Computed values

formula & symmetry & system & functional & remark & result & measured \\
\hline
Mo6PtAl & P-4m2, tetragonal & - & GGA-PBEsol & - & lattice parameter a 4.938 Å; unit cell dimension c 9.907 Å; mass per unit volume 10.97 g/cc; average nearest-neighbor distance 2.527 Å & - \\
ThOs2Si2 & I4/mmm, tetragonal & under uniaxial strain of +3% in the [001] direction & r²SCAN & - & lowest optical phonon frequency at Γ (imaginary shown as negative) 93.57 1/cm & - \\
Dy3Fe12Pd8Si6 & Fm-3m, cubic & - & GGA-PBE & 4f levels left out & calculated E_CBM − E_VBM over the mesh k-points only (may exceed the true Eg, taken as 0 if below 0.1 eV) 0.00 eV & - \\
SrC2N2Se2 & C2/c & -1.2% uniaxial strain along [001] & PBE+D3(BJ) & - & calculated energy gap 3.36 eV & - \\
alpha-molybdenum diboride & P6/mmm, hexagonal & - & r²SCAN & - & second-order elastic constant C13 235.2 GPa; second-order elastic constant C33 397.1 GPa; second-order elastic constant C44 152.5 GPa; Poisson's ratio from the Hill-averaged bulk and shear moduli 0.271; polycrystalline longitudinal elastic wave velocity vl 8.523 km/s; transverse acoustic velocity vT in polycrystalline form 4.779 km/s & - \\
tetragonal molybdenum monoboride & - & (001) plane strained biaxially by -0.8% & GGA-PBE & doubtful: the average over energy may be far from the value at the Fermi level itself, and can even change the other way & density of states N(E) averaged over approximately EF ± 0.2 eV 0.314 states/eV per atom & - \\
high-temperature clinoenstatite (magnesium metasilicate) & - & - & GGA-PBE & doubtful & orientationally averaged effective hole mass (harmonic average) 2.801 m₀ & - \\
KGaSiO4 & P63, hexagonal & - & SCAN & - & calculated energy gap 4.58 eV & - \\
laffittite (AgHgAsS3) & - & (001) biaxial strain, ε∥ = -4.5%, ε⊥ = 0 & GGA-PBEsol & doubtful & orientationally averaged effective hole mass (harmonic average) 0.572 m₀ & - \\
NbW5 & Cmmm, orthorhombic & under 12 GPa pressure & rVV10 & - & calculated energy gap 0.00 eV & - \\
wurtzite aluminium antimonide & - & - & r²SCAN & - & mean atomic volume 29.5 Å^3/atom & AlSb (F-43m): volume 28.86 Å³/atom (diffraction) \\
FeCo3S8 & R-3, rhombohedral & - & PBE+U & - & net magnetization 0.42 Bohr magnetons per atom & - \\
Na2AuP & Cmcm, orthorhombic & uniaxial [001] strain of +1%, laterally clamped & GW (G₀W₀@PBE) & - & calculated minimum direct band gap 0.589 eV & - \\
NaCoCl3 & Cmcm, orthorhombic & (001) plane strained biaxially by +1.6% & GGA-PBE & doubtful: the gap is so narrow that the bands may be crossed or inverted & calculated energy gap 0.11 eV & - \\
Ca4InBi & P4mm, tetragonal & - & r²SCAN & - & enthalpy of formation -0.63 eV/atom & - \\
Fe2CoPd3Ni2 & Pmmm, orthorhombic & - & GGA-PBEsol & - & calculated energy gap 0.00 eV & - \\
YGaAlN3 & Cm & +1.5% uniaxial strain along [100] & GGA-PBE & - & static dielectric constant 13.7 & - \\
MgSn7O8 & I4mm & - & PBE+D3(BJ) & - & lattice parameter a 3.856 Å; unit cell dimension c 37.52 Å; mass per unit volume 5.855 g/cc; average nearest-neighbor distance 2.188 Å; shortest Mg–neighbor distance in the first coordination shell 1.984 Å; longest Mg bond length in the first coordination shell 1.984 Å & - \\
wurtzite ZnO & P63mc & -1.5% uniaxial strain along [0001] & GW (G₀W₀@PBE) & - & calculated minimum direct band gap 2.090 eV & unstrained ZnO (P63mc): band gap 3.2 eV (300 K) \\
Na2ZnO2 & P21/c, monoclinic & - & GGA-PBE & - & mean atomic volume 13.7 Å^3/atom & - \\
ordered BaZr0.5Hf0.5O3 & P4/mmm, tetragonal & input space group Pmmm, No. 47 & MACE-MPA-0 (machine-learned potential) & - & mean atomic volume 15.1 Å^3/atom & - \\
TaNb2C3 & P-6m2, hexagonal & - & LDA & - & mean atomic volume 11.1 Å^3/atom & - \\
TiSnS2Se2 & - & two-dimensional crystal & rev-vdW-DF2 & - & density of states N(E) averaged over approximately EF ± 0.2 eV 0.234 states/eV per atom & - \\
TiSiO4 & F-43m & at 5 GPa & r²SCAN & - & effective mass of electrons 3.50 m₀ & - \\
ordered Sr0.5Ca0.5Mg2Sb2 & P2/m, monoclinic & - & PET-OMat-S (machine-learned potential) & - & bulk modulus B0 38 GPa & - \\
B5P3As2 & R3m, rhombohedral & (0001) plane strained biaxially by +3% & GFN1-xTB (tight binding) & - & orientationally averaged effective hole mass (harmonic average) 0.237 m₀; energy relative to the unstrained structure 26.52 meV atom⁻¹; mean biaxial stress (tension positive) 10.71 GPa & - \\
zinc-blende indium monoarsenide & - & (110) plane strained biaxially by +1.5% & GGA-PBE & - & energy relative to the unstrained structure 3.441 meV atom⁻¹; mean biaxial stress (tension positive) 1.421 GPa & - \\
NbSSe & P-3m1, trigonal & cell parameters taken from MoSSe & GGA-PBE & - & density of states N(E) averaged over approximately EF ± 0.2 eV 0.835 states/eV per atom & - \\
SiO2 & Pccn & - & LDA & doubtful: it includes the strain energy of another functional's geometry & enthalpy of formation -3.01 eV/atom & SiO2 (low quartz (α-quartz), P3121): formation enthalpy -910.9 kJ/mol (298 K) \\
MgGe2TiO5 & P3m1 & - & r²SCAN+rVV10 & doubtful & effective mass of electrons 1.54 m₀ & - \\
Cd5Hg2SeTe6 & Imm2, orthorhombic & (001) plane strained biaxially by +2% & r²SCAN & - & mean atomic volume 34.7 Å^3/atom & - \\
silver gallium disulfide (AgGaS2) & I-42d, tetragonal & cell parameters taken from AgGaSe2 & HSE06@PBE & - & calculated energy gap 1.70 eV & unstrained AgGaS2 (chalcopyrite, I-42d): band gap 2.6 eV (direct, approximate) \\